Calculated properties

AM05 run on In2GaAlAs4 (space group No. 6) finished: mixing energy relative to In3AlAs4 and Ga3AlAs4 in the Amm2 structure = 16.91 meV per atom
HSE06+D3 run on SiF4 (space group No. 217), pressure: 6 GPa finished: V/N = 12.0 Å³/atom; vs observed: SiF4 (I-43m) at ambient pressure: volume 15.83 Å³/atom (diffraction)
DFT (PBEsol) run on ScNi2P2 (space group I4/mmm) finished: elastic tensor component C33 = 307.5 GPa, elastic tensor component C44 = 98.04 GPa, direction-averaged Drude plasma frequency = 4.010 eV, free-carrier plasma energy in the ab plane = 3.850 eV, ħω_p,c = 4.311 eV, direction-averaged resistivity scaling figure of merit (ρ0λ) = 16.40 10⁻¹⁶ Ω m²
DFT (PBEsol) run on Cd7S6Se (space group R3m) finished: formation enthalpy = -0.63 eV per atom
DFT (r2SCAN) run on CaMgZnAl (space group No. 216), pressure: 1.5 GPa finished: V/N = 20.4 Å³/atom
DFT (PBEsol) run on MgCd2STe2 (space group No. 5) finished: hole effective mass mh* harmonically averaged over directions = 0.311 mₑ
PET-MAD-S 1.6 (machine-learned potential) run on Rb2InBiBr6 (space group No. 146) finished: bulk elastic modulus = 14 GPa
PET-MAD-S 1.6 (machine-learned potential) run on BaSr3SnGe3 (space group No. 25) finished: bulk elastic modulus = 37 GPa
hybrid DFT (HSE06) run on L10 ZnPt (space group P4/mmm) finished: DOS near EF (about ±0.4 eV) = 0.183 states/eV per atom, highest Gamma-point phonon wavenumber of the calculated cell = 195.9 1/cm
r2SCAN+rVV10 run on NbNi2 (space group P6/mmm) finished: formation enthalpy = -0.10 eV per atom
DFT (r2SCAN) run on Si2CSn (space group Fmm2), +3.6% biaxial strain in the (001) plane finished: V/N = 19.6 Å³/atom
DFT (PBEsol) run on Ga5NP3As (space group No. 44) finished: hole effective mass mh* harmonically averaged over directions = 0.151 mₑ, Hill shear modulus = 54.13 GPa, E_Hill = 135.9 GPa, ν (Hill average) = 0.255, empirical Vickers hardness estimate = 8.174 GPa